DFT results

Q: What does r2SCAN meta-GGA give for trigonal Ti3W4Si4N13 (space group P-3m1)?
A: The V/N is 10.3 Å³ per atom.

Q: What does r2SCAN meta-GGA give for monoclinic TlBaMg3V3O12 (space group C2/c)?
A: The V/N is 13.1 Å³ per atom.

Task: estimate the r2SCANh result for rhombohedral LaAgTi2O6 (space group R3).
Answer: V/N 11.6 Å³ per atom

Task: estimate the r2SCAN+U result for Ba3Cr2MoO9 (space group P63/mmc).
Answer: V/N 13.1 Å³ per atom

Q: What does r2SCAN+rVV10 give for CdI (space group P63/mmc)?
A: The V/N is 37.0 Å³ per atom.

Q: What does r2SCAN+rVV10 give for triclinic NaPTeO5 (space group P-1)?
A: The V/N is 12.8 Å³ per atom.

Q: What does r2SCAN meta-GGA give for tetragonal ordered Ga0.5Al0.5Sb (space group I-42d)?
A: The V/N is 29.1 Å³ per atom.

Q: What does r2SCAN meta-GGA give for In2Ga2GeO5N2 (space group P63mc)?
A: The V/N is 11.4 Å³ per atom.

Task: estimate the r2SCAN meta-GGA result for trigonal Al3CrZr24N32 (space group P-3m1).
Answer: V/N 12.2 Å³ per atom

When Mg4P6N12S (I-43m) is measured, the volume is 12.37 Å³/atom (diffraction).
Q: What does r2SCAN meta-GGA give for sodalite-type Mg4P6N12S?
A: The V/N is 12.3 Å³ per atom.

Task: estimate the HSE06 hybrid DFT result for tetragonal AgZn2InS4 (space group I-4).
Answer: V/N 22.2 Å³ per atom

Task: estimate the r2SCAN meta-GGA result for cubic ZnHf2Se4 (space group Fd-3m).
Answer: V/N 23.2 Å³ per atom

Q: What does r2SCAN meta-GGA give for monoclinic AlNbO4?
A: The V/N is 11.8 Å³ per atom.

Experimentally, PtS2 (P-3m1) has a volume of 18.26 Å³/atom (diffraction).
Q: What does optB86b-vdW give for 1T-PtS2?
A: The V/N is 18.3 Å³ per atom.

Q: What does optB86b-vdW give for Ca2Th2N3 (space group R-3m)?
A: The V/N is 19.7 Å³ per atom.

Q: What does r2SCAN+rVV10 give for hexagonal WSeS (space group P-6m2)?
A: The V/N is 19.6 Å³ per atom.

When Bi2O3 (P-421c) is measured, the volume is 16.91 Å³/atom (diffraction).
Q: What does r2SCAN+rVV10 give for monoclinic Bi2O3 (space group C2/c)?
A: The V/N is 17.3 Å³ per atom.

Q: What does r2SCAN+rVV10 give for cubic ordered Ga0.25Al0.75As (space group P-43m)?
A: The V/N is 22.7 Å³ per atom.

Q: What does r2SCAN meta-GGA give for orthorhombic BaMgPt2O6 (space group Cmcm)?
A: The V/N is 15.0 Å³ per atom.

Task: estimate the r2SCAN+U result for hexagonal Cu2HfO3 (space group P63/mcm).
Answer: V/N 13.3 Å³ per atom

Task: estimate the HSE06+D3 result for hexagonal WMo3Se2S6 (space group P-6m2).
Answer: V/N 17.2 Å³ per atom

Q: What does r2SCAN meta-GGA give for orthorhombic Ba2Ni2Cu (space group Cmce)?
A: The V/N is 22.9 Å³ per atom.

In experiments on Sb2Te3 (R-3m), the volume is 31.97 Å³/atom (302 K, diffraction).
Task: estimate the r2SCAN+rVV10 result for orthorhombic Sb2Te3 (space group Pnma).
Answer: V/N 33.4 Å³ per atom

Task: estimate the r2SCAN meta-GGA result for MoTc6Co (space group P-6m2).
Answer: V/N 13.9 Å³ per atom